DFT-PBE predicts that GeSSe (P3m1) (remark: doubtful: it includes the strain energy of another functional's geometry) has an energy of formation of -0.13 eV per atom. PET-MAD-S 1.6 (machine-learned potential) gives Bi2WO6 (Cmce) a volume of 13.5 Å³ per atom. In experiments on Bi2WO6 (Pca21), the volume is 13.53 Å³/atom (296 K, diffraction). DFT (LDA) predicts that trigonal NaLiSn4O6 (P-3m1, trigonal) (using the NaLiTi4O6 cell parameters) has a calculated band gap of 0.00 eV. PBE+D3 gives A-type lutetium sesquioxide (+0.75% equibiaxial strain in (0001)) a volume of 12.9 Å³ per atom. In the lab, unstrained Lu2O3 (I213) shows a volume of 13.94 Å³/atom (diffraction). DFT (LDA) gives zinc-blende ZnSe (F-43m) (-4.5% biaxial strain in the (001) plane) an energy relative to the unstrained cell of 26.18 meV/atom and a mean in-plane stress, positive in tension of -4.467 GPa. DFT-PBE predicts that orthorhombic MgCuOS (Pmmm, orthorhombic) has a mean Fermi velocity of 4.812 10⁵ m/s. PET-OMat-S (machine-learned potential) gives Pb2CdS2Se (P-3m1) a volume of 25.8 Å³ per atom. DFT-PBEsol gives Mo2GaC MAX phase (P6_3/mmc, hexagonal) (-2.4% uniaxial deformation along [1-100], cell otherwise fixed) a mean distance to the nearest neighbour of 2.239 Å, a shortest distance from Ga to its first shell of neighbours of 2.709 Å and a longest distance from Ga to its first shell of neighbours of 3.036 Å.